{"formula": "tetragonal ordered Hf0.5Zr0.5O2", "sg": "P-4m2, #115", "case": "ε_biax = -0.8% in the (001) plane", "xc": "PBE", "lowest optical phonon frequency at Γ (imaginary shown as negative) [1/cm]": 75.63, "mean electronic dielectric constant ε∞": 5.246, "static refractive index n(0) averaged over directions": 2.290, "optical anisotropy Δn (ne − no)": -0.121}
{"formula": "ordered ZrS0.5Se1.5", "case": "nanosheet", "xc": "r2SCAN", "electron affinity (EA) [eV]": 5.21}
{"formula": "MgMnSn2H6", "sg": "Amm2", "xc": "PBEsol", "total magnetic moment per atom [μ_B/atom]": 0.25}
{"formula": "θ-CuGa2", "sg": "P4/mmm", "xc": "PET-OMat-S (machine-learned potential)", "remark": "without LO-TO splitting", "highest phonon wavenumber at q = 0 (without LO–TO splitting) [1/cm]": 223}
{"formula": "monoclinic Si2CGe", "sg": "Pm, #6", "case": "at 3 gigapascals", "xc": "SevenNet-0 (machine-learned potential)", "remark": "doubtful: it relaxed to a cell whose proportions differ from the given one's by over 8%", "volume per atom [Å³ per atom]": 15.0}
{"formula": "hexagonal TiSSe", "sg": "P-6m2, #187", "xc": "PBE+D3(BJ)", "E_f [eV/atom]": -1.13}
{"formula": "MgZn3O4", "sg": "Pm", "case": "+0.75% biaxial strain in the (010) plane", "xc": "rigid-ion Morse (force field)", "energy relative to the unstrained structure [meV atom⁻¹]": 0.887, "average in-plane stress (σxx + σyy)/2 (tensile > 0) [GPa]": 1.621}
{"formula": "orthorhombic Ba2OBr2", "sg": "Ibam, #72", "xc": "LDA", "volume per atom [Å³ per atom]": 29.0}
{"formula": "tetragonal ordered SrHf0.5Ti0.5O3", "sg": "P4/m, #83", "case": "uniaxially strained by -1% along [001]", "xc": "PBEsol", "energy relative to the unstrained structure [meV atom⁻¹]": 1.258, "σ (uniaxial, tension positive) [GPa]": -3.120}
{"formula": "monoclinic Zn3As2S2Cl8", "sg": "C2/m, #12", "case": "at 4 gigapascals", "xc": "SevenNet-l3i5 (machine-learned potential)", "volume per atom [Å³ per atom]": 21.1}
{"formula": "tetragonal Sr2MgMoO6", "sg": "I4/m, #87", "case": "uniaxially strained by -2.4% along [100]", "xc": "PET-OMat-S (machine-learned potential)", "energy relative to the unstrained structure [meV atom⁻¹]": 4.359, "σ (uniaxial, tension positive) [GPa]": -4.628}
{"formula": "monoclinic WTiV2O8", "sg": "P2/m, #10", "case": "uniaxially strained by +3% along [001]", "xc": "MACE-MPA-0 (machine-learned potential)", "volume per atom [Å³ per atom]": 11.2}
{"formula": "SrCo2ZrO6", "sg": "P4/mmm", "case": "at 6 GPa", "xc": "PBEsol", "remark": "doubtful", "mean density of states in a window of roughly ±0.2 eV centred on EF [states/eV per atom]": 0.392}
{"formula": "Fe2PtPd3Ni2", "sg": "Amm2", "xc": "vdW-DF2", "volume per atom [Å³ per atom]": 14.9}
{"formula": "orthorhombic ordered Ti0.25Zr0.75O2", "sg": "Amm2, #38", "case": "in the HfZr3O8 lattice", "xc": "rev-vdW-DF2+U", "calculated band gap [eV]": 2.83}
{"formula": "orthorhombic Ti2NbCo9", "sg": "Cmmm, #65", "case": "uniaxially strained by +1.2% along [100]", "xc": "PET-MAD-S 1.6 (machine-learned potential)", "volume per atom [Å³ per atom]": 11.4}
{"formula": "monoclinic ordered Sc0.875In0.125N", "sg": "P2/m, #10", "case": "ε_biax = -3% in the (001) plane", "xc": "PET-OMat-S+D3(BJ) (machine-learned potential)", "energy relative to the unstrained structure [meV atom⁻¹]": 30.83, "average in-plane stress (σxx + σyy)/2 (tensile > 0) [GPa]": -15.15}
{"formula": "high cristobalite (SiO2)", "case": "uniaxially strained by +3.6% along [001]", "xc": "r2SCAN", "energy relative to the unstrained structure [meV atom⁻¹]": 6.131, "σ (uniaxial, tension positive) [GPa]": 3.449}
{"formula": "rhombohedral GeSb2Te4", "sg": "R3m, #160", "xc": "r2SCAN+rVV10", "E_f [eV/atom]": -0.10, "experiment": "GeSb2Te4 (phase not stated): formation enthalpy = -92 kJ/mol"}
{"formula": "monoclinic ordered W0.5Mo0.5SSe", "sg": "Pm, #6", "case": "ε_biax = -4.5% in the (001) plane", "xc": "SevenNet-l3i5+D3(BJ) (machine-learned potential)", "remark": "without LO-TO splitting", "highest phonon wavenumber at q = 0 (without LO–TO splitting) [1/cm]": 413}
{"formula": "monoclinic ordered In0.125Ga0.75Al0.125N", "sg": "Pm, #6", "case": "ε_biax = -0.5% in the (010) plane", "xc": "HSE06@PBE", "calculated direct band gap [eV]": 2.805}
{"formula": "rhombohedral Co3Nb4O12F2", "sg": "R-3m, #166", "xc": "PBE+U", "total magnetic moment per atom [μ_B/atom]": 0.14}
{"formula": "trigonal CuGeSb2Te5", "sg": "P3m1, #156", "case": "under uniaxial strain of -1.5% in the [1-100] direction, other dimensions fixed", "xc": "rev-vdW-DF2", "mean density of states in a window of roughly ±0.2 eV centred on EF [states/eV per atom]": 0.452, "energy relative to the unstrained structure [meV atom⁻¹]": 1.307, "σ (uniaxial, tension positive) [GPa]": -1.048}
{"formula": "monoclinic ordered Hg0.5Zn0.5S", "sg": "Cm, #8", "case": "ε_biax = +0.75% in the (010) plane", "xc": "Stillinger-Weber (force field)", "volume per atom [Å³ per atom]": 22.6}
{"formula": "Pd4SiGe", "sg": "P-6m2", "xc": "PBEsol", "lowest optical phonon frequency at Γ (imaginary shown as negative) [1/cm]": -98.05}
{"formula": "rhombohedral KTiPCl", "sg": "R3m, #160", "xc": "LDA", "remark": "doubtful: it includes the strain energy of another functional's geometry", "E_f [eV/atom]": -1.11}
{"formula": "β-NaFeO2-type MgSiN2", "case": "ε_biax = -0.8% in the (001) plane", "xc": "PBE", "lattice parameter along the a axis [Å]": 5.266, "lattice parameter b [Å]": 6.443, "cell parameter along the c axis [Å]": 5.050, "calculated density [g/cm^3]": 3.117, "avg. NN distance rNN [Å]": 1.830, "distance from magnesium to the closest atom in its first coordination shell [Å]": 2.073, "experiment": "MgSiN2 (Pna21): a = 5.272, b = 6.473, c = 4.986 Å (300 K, time-of-flight neutron powder diffraction, on the paper's own axes); unstrained MgSiN2 (Pna21): density = 3140 kg/m³ (ceramic, 300 K)"}
{"formula": "Li2BaTa2O7", "sg": "I4/mmm", "case": "+1.5% uniaxial strain along [110], other dimensions held", "xc": "r2SCAN", "energy relative to the unstrained structure [meV atom⁻¹]": 2.507, "σ (uniaxial, tension positive) [GPa]": 4.875}
{"formula": "tetragonal LaNbO4", "sg": "P-4m2, #115", "xc": "PBEsol", "volume per atom [Å³ per atom]": 12.4, "experiment": "LaNbO4 (C2/c): volume = 13.95 Å³/atom (diffraction)"}
{"formula": "hexagonal TiMoN2", "sg": "P-6m2, #187", "case": "uniaxially strained by -1.2% along [1-100]", "xc": "PBE", "mean transverse normal strain [%]": 0.329}
{"formula": "monoclinic ordered Cd0.25Zn0.75Se0.5Te0.5", "sg": "Pm, #6", "case": "+2.4% (001) biaxial strain, out-of-plane dimension fixed", "xc": "SevenNet-0 (machine-learned potential)", "energy relative to the unstrained structure [meV atom⁻¹]": 9.598, "average in-plane stress (σxx + σyy)/2 (tensile > 0) [GPa]": 2.165}
{"formula": "La2NiO4", "sg": "Fmmm", "xc": "PBEsol", "volume per atom [Å³ per atom]": 13.0, "experiment": "La2NiO4 (Cmce): volume = 13.44 Å³/atom (diffraction)"}